Q: What does DFT (LDA) give for Ge2PbC3 (P3m1, #156)?
A: The density of states within about 0.2 eV of the Fermi level is 0.166 states/eV per atom.

Task: estimate the WC result for Ti4MoAl3 (Cm, #8) ((100) in-plane biaxial strain of -3%) (remark: doubtful: the average over energy may be far from the value at the Fermi level itself, and can even change the other way).
Answer: density of states within about 0.2 eV of the Fermi level 0.868 states/eV per atom

Task: estimate the rev-vdW-DF2 result for TiTaSiGe (Pmmm) (+1% biaxial strain in the (001) plane).
Answer: density of states within about 0.2 eV of the Fermi level 0.476 states/eV per atom, energy relative to the unstrained cell 1.897 meV/atom and mean in-plane stress, positive in tension 1.804 GPa

Q: What does DFT-PBEsol give for L21 MnRh2Sn?
A: The density of states within about 0.2 eV of the Fermi level is 0.497 states/eV per atom, the mean Fermi velocity is 4.158 10⁵ m/s, the spin polarisation near the Fermi level is 5.68 % and the largest spin moment on one atom is 3.727 μB.

Q: What does DFT-PBE give for ZrTiSi4 (F222) (+1.6% biaxial strain in the (001) plane)?
A: The density of states within about 0.2 eV of the Fermi level is 0.370 states/eV per atom and the mean in-plane stress, positive in tension is 4.290 GPa.

Q: What does DFT-PBEsol give for Li2VSe2 (P-4m2, #115)?
A: The density of states within about 0.2 eV of the Fermi level is 0.456 states/eV per atom, the spin polarisation near the Fermi level is 94.52 % and the largest spin moment on one atom is 2.483 μB.

Q: What does vdW-DF-cx give for Co2Si (P63/mmc)?
A: The density of states within about 0.2 eV of the Fermi level is 0.894 states/eV per atom.

Q: What does DFT-r2SCAN give for Co (Fm-3m, #225)?
A: The density of states within about 0.2 eV of the Fermi level is 0.643 states/eV per atom, the mean Fermi velocity is 5.488 10⁵ m/s, the spin polarisation near the Fermi level is -59.77 %, the shear modulus (Hill average) is 106.8 GPa, the Young's modulus (Hill average) is 273.4 GPa and the elastic constant C11 is 281.6 GPa.
As measured, it has a Young's modulus of 199.7 GPa (β (fcc), 298 K) and a C11 of 225 GPa (298 K). As measured, Co (hcp, P63/mmc) has a shear modulus of 75.8 GPa.